Computed values

| formula | space group | system | theory | remark | result | expt. |
|---|---|---|---|---|---|---|
| Pd3In2PCl | R3m | - | SevenNet-l3i5 (machine-learned potential) | - | G_Hill 19.24 GPa; E_VRH 52.47 GPa; elastic stiffness coefficient c11 97.46 GPa; elastic stiffness coefficient c12 52.41 GPa; elastic stiffness coefficient c13 42.26 GPa; elastic stiffness coefficient c33 107.7 GPa | - |
| HfTi4Cr2N7 | R3m | - | DFT (r2SCAN) | - | average DOS within approximately ±0.4 eV of the Fermi level 0.323 states/eV per atom; spin polarisation near the Fermi level -14.73 %; maximum site-projected spin moment 2.297 μ_B | - |
| TiTa | R-3m | - | DFT (r2SCAN) | doubtful: it includes the strain energy of another functional's geometry | total energy with respect to the P-6m2 structure -18.27 meV per atom | - |
| ordered Mg0.25Cd0.75O | P3m1 | - | GLLB-SC | - | calculated minimum direct band gap 1.436 eV | - |
| YNbO4 | P-4m2 | external pressure of 3 GPa | DFT (LDA) | - | lattice parameter a 3.501 Å; lattice parameter c 5.237 Å; D_calc 6.358 g/cc; largest O–ligand distance in the first coordination shell 2.515 Å; relative volume change -1.472 % | YNbO4 (C2/c) at ambient pressure: density = 5.52 g/cm³ |
| ordered In0.375Ga0.625N | Pm | biaxially strained by +0.5% in the (001) plane | DFT-PBEsol | - | largest In–ligand distance in the first coordination shell 2.174 Å; strain along the (001) plane normal -0.372 % | - |
| ordered InCl0.5I0.5 | Amm2 | - | rev-vdW-DF2 | - | lattice parameter a 4.687 Å; lattice constant b 4.677 Å; lattice parameter c 12.30 Å; D_calc 4.828 g/cc; average nearest-neighbor distance ⟨d_NN⟩ 3.018 Å; d_min(I–first shell) 3.195 Å | - |
| WMo3Se6Te2 | P3m1 | +2% uniaxial strain along [1-100] | HSE06@PBE | - | calculated minimum direct band gap 1.505 eV | - |
| LuYAl2O6 | I-42m | - | SevenNet-0+D3(BJ) (machine-learned potential) | - | cell volume per atom 10.0 Å³/atom | - |
| Cu2GaInO4 | P-3m1 | - | vdW-DF-cx | - | conduction-band effective mass 0.42 m_0 | - |
| Cs2Pb2Cl3IBr2 | Pmm2 | biaxially strained by +1% in the (001) plane | DFT-PBE | - | calculated minimum direct band gap 1.614 eV | - |
| InGaSeTe | - | sheet, +1.2% biaxial strain in its plane | DFT-PBEsol | - | reciprocal of the direction-averaged inverse hole effective mass 0.197 m_0; E_strain 2.005 meV per atom; mean in-plane stress (σ_xx + σ_yy)/2 (negative in compression) 0.783 N/m | - |
| GeSi5 | Imm2 | under uniaxial strain of +2% in the [001] direction | HSE06@PBE | - | calculated bandgap 0.98 eV | - |
| Ti2MnFe | P4/mmm | +0.75% biaxial strain in the (001) plane | CHGNet 0.3.0 (machine-learned potential) | - | lowest optical-branch frequency at the BZ center (negative for an imaginary mode) 135.8 cm^-1 | - |
| dhcp Al | - | biaxially strained by +3% in the (0001) plane | MEAM (force field) | - | lowest optical-branch frequency at the BZ center (negative for an imaginary mode) 99.12 cm^-1 | - |
| In5GaPAs5 | Cm | - | MACE-MPA-0 (machine-learned potential) | without LO-TO splitting | maximum zone-center phonon frequency (no LO-TO splitting) 302 cm^-1 | - |
| In2B3P5 | Imm2 | - | DFT-PBEsol | - | cell volume per atom 16.0 Å³/atom | - |
| SnF2 | P41212 | +1% biaxial strain in the (110) plane | DFT (r2SCAN) | doubtful: it includes the strain energy of another functional's geometry | E_strain 2.105 meV per atom | - |
| HfPt2Se6 | P-3m1 | - | DFT (LDA) | - | average DOS within approximately ±0.2 eV of the Fermi level 0.144 states/eV per atom | - |
| SnSi2C3 | I-4m2 | biaxially strained by -1.2% in the (001) plane | DFT (LDA) | - | calculated bandgap 1.04 eV | - |
| Al2Ga2PAs3 | Pm | - | PET-OMAD-S (machine-learned potential) | - | heat of formation -0.39 eV per atom | - |
| fcc La | Fm-3m | - | DFT-PBEsol | - | cell volume per atom 33.7 Å³/atom | volume = 37.30 Å³/atom (diffraction) |
| HgCdSTe | R3m | biaxially strained by -1.5% in the (10-10) plane | Stillinger-Weber (force field) | - | cell volume per atom 28.5 Å³/atom | - |
| Ba2MgGe2O7 | P-42_1m | - | PBE0@PBE | - | calculated minimum direct band gap 6.396 eV | - |